Calculated properties

Compound; Space group; System; Functional; Remark; Result; measured
tin sulfide (SnS2); -; free-standing 2D crystal; PET-MAD-S 1.6 (machine-learned potential); -; mean in-plane Young's modulus of the sheet 85.86 N/m; -
InAl2PAs2; Imm2; -; DFT-LDA; doubtful; electron effective mass 0.32 m_e; -
hexagonal magnesium telluride (MgTe); #181; -; DFT-LDA; -; calculated smallest direct gap 1.546 eV; MgTe (F-43m): band gap 3.5 eV (quoted in the Experimental column of Table 1)
Mn6Zn2CSe; P4/mmm; -; MACE-MPA-0 (machine-learned potential); -; formation energy 0.4 eV/atom; -
8H-ZnS; -; -; GGA-PBE; -; electron effective mass 0.18 m_e; ZnS (hexagonal (C6v)): electron mass 0.28 m_e (single crystal)
hexagonal platinum vanadium silicide (PtVSi); #194; (0001)-plane biaxial strain: -0.75%; GGA-PBEsol; -; "lattice constant a 4.171 Å; lattice constant c 5.332 Å; density 11.33 g/cm³; mean distance to the nearest neighbour 2.494 Å; shortest distance from Si to its first shell of neighbours 2.408 Å; longest distance from Si to its first shell of neighbours 2.753 Å"; -
tetragonal intermetallic NbRu; #123; -; GGA-PBE; -; "density of states within about 0.2 eV of the Fermi level 1.200 states/eV per atom; mean Fermi velocity 4.499 10⁵ m/s"; -
trigonal Hf2ZrC2Si; #156; (0001)-plane biaxial strain: -1.2%; GGA-PBE; -; density of states within about 0.2 eV of the Fermi level 0.262 states/eV per atom; -
tetragonal intermetallic MnFe2Ga; #139; (001)-plane biaxial strain: +1.5%; GGA-PBEsol; -; strain normal to the (001) plane -1.428 %; -
AuTl3; Pm-3n; -; optB88-vdW; doubtful; density of states within about 0.2 eV of the Fermi level 0.393 states/eV per atom; -
monoclinic Mg2GeSiN4; #7; -; GGA-PBE; -; calculated smallest direct gap 3.690 eV; -
tetragonal In2CuAgSe2S2; #81; under biaxial strain of +1.6% in the (100) plane, other dimensions fixed; PET-MAD-S 1.6 (machine-learned potential); -; "energy relative to the unstrained cell 4.652 meV/atom; mean in-plane stress, positive in tension 1.826 GPa"; -
Cs3Rb; Fm-3m; +2% biaxial strain in the (111) plane; GGA-PBE; -; volume 112 Å³/atom; -
monoclinic chromium manganese silicide (CrMnSi2); #4; ε_[010] = +1%, uniaxial; GGA-PBE; -; magnetic moment 0.5 μB/atom; -
RuNiAg; Fmm2; -; GGA-PBE; -; calculated band gap 0.0 eV; -
orthorhombic intermetallic TbRe2Fe10; #71; -; GGA-PBE; -; formation energy 0.0 eV/atom; -
Mg2Al5; I4/mmm; +1.2% uniaxial strain along [110]; GGA-PBEsol; -; "lattice constant a 2.936 Å; lattice constant c 28.91 Å; density 2.447 g/cm³; mean distance to the nearest neighbour 2.873 Å; shortest distance from Mg to its first shell of neighbours 2.936 Å; longest distance from Mg to its first shell of neighbours 3.023 Å"; -
GeTe; -; sheet, -0.5% biaxial strain in its plane; r²SCAN; -; electron affinity 3.3 eV; -
cubic Cu; #225; (001)-plane biaxial strain: -1%; GGA-PBEsol; doubtful; strain normal to the (001) plane 1.601 %; -
wurtzite InN; P63mc; -3% biaxial strain in the (10-10) plane, other dimensions held; GFN1-xTB (tight binding); -; lowest optical phonon at the zone centre (negative if imaginary) 64.03 cm⁻¹; -
orthorhombic lead aluminum zirconium oxide (PbAl2ZrO6); #44; -; PW91; doubtful: it includes the strain energy of another functional's geometry; formation energy -2.6 eV/atom; -
rhombohedral calcium zinc oxide (Ca4ZnO5); #166; -; SevenNet-l3i5 (machine-learned potential); -; "shear modulus (Hill average) 40.12 GPa; Young's modulus (Hill average) 107.4 GPa; elastic constant C11 173.6 GPa; elastic constant C12 95.97 GPa; elastic constant C13 64.59 GPa; elastic constant C33 198.7 GPa"; -
C15 Al2Ca; -; -; DFT-LDA; -; bulk modulus 60 GPa; bulk modulus 47 GPa
rhombohedral molybdenum rhenium sulfide (MoReS4); #160; 1.5 GPa; optB88-vdW; -; density of states within about 0.2 eV of the Fermi level 0.706 states/eV per atom; -